Calculated properties

SnSi7 (tin silicide) (Pm) | GFN1-xTB (tight binding) | volume: 23 Å³/atom
Cu-Al compound Cu3Al5 (Pm), under biaxial strain of -3.6% in the (001) plane | GGA-PBE | volume: 14 Å³/atom
ZnIn2Se4 (zinc indium selenide) (Fd-3m) | MACE-MPA-0 (machine-learned potential) | volume: 26 Å³/atom; vs experiment: ZnIn2Se4 (I-4): volume 26.60 Å³/atom (diffraction)
CuGaS2 (copper gallium sulfide) (R-3m), under biaxial strain of -1.5% in the (0001) plane | DFT-LDA | volume: 15 Å³/atom; vs experiment: unstrained CuGaS2 (I-42d): volume 18.72 Å³/atom (diffraction)
Zn3InScO6 (zinc indium scandium oxide) (R3m), +2% uniaxial strain parallel to [11-20] | r2SCAN meta-GGA | volume: 13 Å³/atom
orthorhombic InVO4 | GGA-PBE | volume: 14 Å³/atom; vs experiment: volume 13.53 Å³/atom (diffraction)
rock-salt ScS (Fm-3m) | optB88-vdW | volume: 18 Å³/atom; vs experiment: volume 17.23 Å³/atom (diffraction)
YTaO4 (yttrium tantalum oxide) (P-4m2) | GGA-PBEsol | volume: 11 Å³/atom; vs experiment: YTaO4 (P2/c): volume 12.25 Å³/atom (diffraction)
SnTeClI (Cm) | PBE+D3(BJ) | volume: 35 Å³/atom
Pb2ZrSnO6 (lead zirconium tin oxide) (I4/m), under 4 GPa | GGA-PBEsol | volume: 13 Å³/atom
W3MoSSe7 (P3m1) | GFN1-xTB (tight binding) | volume: 19 Å³/atom
Au-Cu-In compound AuCu4In3 (P-6m2) | GGA-PBEsol | volume: 17 Å³/atom